First-principles data

Formula; Symmetry; System; Method; Remark; Result; experiment
Al2BiLaO6; I-42m, #121; -; DFT-PBE; -; "length of lattice vector a 5.371 Å; c 7.681 Å; mass density 7.461 g/cm³; avg. NN distance r_NN 2.037 Å"; -
GaPdLiF6; P-31c, #163; -; DFT (r2SCAN); -; "length of lattice vector a 5.066 Å; c 9.166 Å; mass density 4.843 g/cm³; avg. NN distance r_NN 1.942 Å; shortest center-to-vertex distance in the Li coordination polyhedron 1.985 Å; longest Li–neighbour distance in the first coordination sphere 1.985 Å"; a = 5.057, c = 9.237 Å (single crystal, single-crystal four-circle diffractometry)
NbLiO3; P21/c, #14; -; DFT-PBEsol; -; theoretical energy gap 3.4 eV; NbLiO3 (R3c): band gap 4.0 eV (approximate value)
RbInZr2O6; I-42m; -; DFT (LDA); -; theoretical energy gap 1.9 eV; -
TiO2; P3221, #154; -1.6% biaxial strain parallel to (0001); rev-vdW-DF2; -; "strain energy E_s 3.358 meV/atom; average in-plane normal stress (+ tensile, − compressive) 0.806 GPa"; -
Sc2GaAlN4; Cm; -; DFT-PBE; -; "shortest center-to-vertex distance in the N coordination polyhedron 2.090 Å; longest N–neighbour distance in the first coordination sphere 2.325 Å"; -
Sn2AlLiP4; I-4, #82; at a pressure of 3 GPa; HSE06@PBE; -; theoretical energy gap 2.0 eV; -
ordered PbSe0.25Te0.75; P4/mmm, #123; -; LAK; -; theoretical minimum direct band gap 0.849 eV; -
B2 RhFe; -; -; DFT-PBEsol; -; compression modulus 224 GPa; -
Hg5S3Se2; R3m; -; MACE-MPA-0 (machine-learned potential); without LO-TO splitting; top zone-centre optical mode 249 cm⁻¹; -
CaYGaO4; I4mm; -; DFT (LDA); -; hole effective mass m_h* harmonically averaged over directions 1.393 m₀; -
MnTlRbO4; P1, #1; -; PBE+U; -; E_f -1.5 eV/atom; -
ordered CoGe0.25Si0.75; R3, #146; +2% biaxial strain parallel to (0001); PET-OMAD-S (machine-learned potential); -; average volume per atom 11 Å3/atom; -
Al3Ni2Co2; R-3m, #166; +1.2% biaxial strain parallel to (0001); PW91; -; magnetic moment 0.4 μ_B/atom; -
zinc-blende GaSb; F-43m; -; MACE-MPA-0 (machine-learned potential); -; compression modulus 49 GPa; bulk modulus 58 GPa (zincblende, low-temperature limit)
Sn2NiPtZr2; R3m, #160; +1.5% [1-100] uniaxial strain; GW (G0W0 from PBE); -; theoretical energy gap 0.9 eV; -
TaPb2BiO6; Fm-3m, #225; -; revPBE; -; theoretical minimum direct band gap 1.100 eV; -
Zr2LaRbO6; P4/mmm, #123; -; DFT-PBE; -; E_f -3.2 eV/atom; -
Mn3Fe3GaGe; P4mm; +2.25% biaxial strain in the (001) plane; DFT-PBE; -; lattice strain perpendicular to the (001) planes -3.296 %; -
BO2N; -; free-standing 2D crystal; PBE0@PBE; doubtful; EA 5.9 eV; -
Ta3CrN4; R-3m, #166; -; DFT-PBE; -; average volume per atom 10 Å3/atom; -
InAl2N3; Cmc21; -0.75% uniaxial strain along [001]; DFT (r2SCAN); doubtful; hole effective mass m_h* harmonically averaged over directions 0.778 m₀; -
rhombohedral Al4C3; R-3m; -; DFT-PBEsol; -; ε(0) 17; -
ordered Sn0.125Si0.875C; R3m, #160; sheared by +4.5% between the [11-20] and [1-100] axes; DFT-PBEsol; -; "avg. NN distance r_NN 1.892 Å; shortest center-to-vertex distance in the Si coordination polyhedron 1.844 Å; longest Si–neighbour distance in the first coordination sphere 1.940 Å"; -
Ba2TiSnO6; Fm-3m; -; MACE-MPA-0 (machine-learned potential); -; average volume per atom 14 Å3/atom; -
WZ GaAs; -; at a pressure of 2 GPa; DFT-PBEsol; -; theoretical energy gap 0.6 eV; GaAs (F-43m) at ambient pressure: band gap 1.4 eV (300 K)
RbAuC2N2; R-3; -; SevenNet-0 (machine-learned potential); -; E_f -0.2 eV/atom; -
rutile ZnF2; P42/mnm; +2.25% shear strain between [001] and [100]; GW (G0W0 from PBE); -; theoretical minimum direct band gap 6.978 eV; unstrained ZnF2 (P42/mnm): band gap 7.0 eV
Ni2TaHf2Si3; Cm, #8; -; SevenNet-0 (machine-learned potential); -; lowest Γ-point phonon frequency excluding acoustic modes (imaginary reported as negative) 51.44 cm⁻¹; -
SnZn2SiO6; R3, #146; -; rigid-ion Morse (force field); -; compression modulus 159 GPa; -
Bi6GaIn5; P-4m2, #115; -1.5% biaxial strain parallel to (100); DFT-PBEsol; -; average in-plane normal stress (+ tensile, − compressive) -0.822 GPa; -
NbSc2SrO6; R32, #155; at a pressure of 3 GPa; BLYP; -; DOS(E_F) 0.601 states/eV per atom; -